Computed values

We ran DFT (LDA) on C in Fd-3m (remark: doubtful: it includes the strain energy of another functional's geometry) and found that its E − E(C2/m) is -181.7 meV/atom.
When Cd<sub>3</sub>O<sub>8</sub>P<sub>2</sub> in P-1 is calculated with DFT-r2SCAN, the volume per atom is 13.2 Å3/atom. Experimentally, Cd3O8P2 (Cmce) has a volume of 12.59 Å³/atom (diffraction).
We ran SevenNet-0 (machine-learned potential) on intermetallic VAu<sub>5</sub>Ag<sub>2</sub> in I4/mmm and found that its volume per atom is 17.7 Å3/atom.
We ran DD-r2SCANH on CsCl-type BaS (pressurized to 6 GPa) and found that its calculated electronic band gap is 2.59 eV. Experiment gives BaS (rock salt, Fm-3m) at ambient pressure a band gap of 3.8 eV (indirect).
We ran Stillinger-Weber (force field) on ordered Cd<sub>0.6</sub>Zn<sub>0.4</sub>S in I-4m2 and found that its volume per atom is 22.7 Å3/atom.
We ran DFT-PBEsol on ordered Mg<sub>0.5</sub>Cd<sub>0.5</sub>Ni<sub>2</sub>Ga in Cmmm (remark: doubtful: it relaxed to a cell whose proportions differ from the given one's by over 8%) and found that its density of states within about 0.2 eV of the Fermi energy is 0.582 states/eV per atom, its isotropic shear modulus μ (Hill approximation) is 34.68 GPa, its Young's modulus (Voigt–Reuss–Hill average) is 96.39 GPa, its Hill-averaged Poisson ratio is 0.390, its longitudinal wave velocity of the polycrystalline aggregate is 4.816 km s⁻¹ and its shear sound speed (polycrystalline) is 2.047 km s⁻¹.
We ran PET-OMat-S (machine-learned potential) on Sc6MnAs2 in P-62m and found that its C<sub>44</sub> is 57.10 GPa, its Hill-averaged Poisson ratio is 0.255, its longitudinal wave velocity of the polycrystalline aggregate is 5.385 km s⁻¹, its shear sound speed (polycrystalline) is 3.088 km s⁻¹ and its elastic-constant Debye temperature T<sub>D</sub> is 375.9 K.
We ran DFT-r2SCAN on BaFeO<sub>6</sub>Sb in P312 and found that its volume per atom is 14.6 Å3/atom.
When YPt3Ge in P4mm is calculated with DFT-HSE06, the C<sub>33</sub> is 209.8 GPa, the C<sub>44</sub> is 38.83 GPa, the Hill-averaged Poisson ratio is 0.318, the longitudinal wave velocity of the polycrystalline aggregate is 3.960 km s⁻¹, the shear sound speed (polycrystalline) is 2.044 km s⁻¹ and the elastic-constant Debye temperature T<sub>D</sub> is 257.4 K.
When intermetallic Fe<sub>3</sub>Pt in P2/m is calculated with PBEsol+SOC, the calculated electronic band gap is 0.00 eV.
We ran DFT-r2SCAN on Ba<sub>3</sub>SSe<sub>2</sub> in Immm and found that its E<sub>form</sub> is -2.40 eV atom⁻¹.
When intermetallic Al<sub>3</sub>NiRu in P3m1 is calculated with DFT-r2SCAN, the E<sub>form</sub> is -0.55 eV atom⁻¹.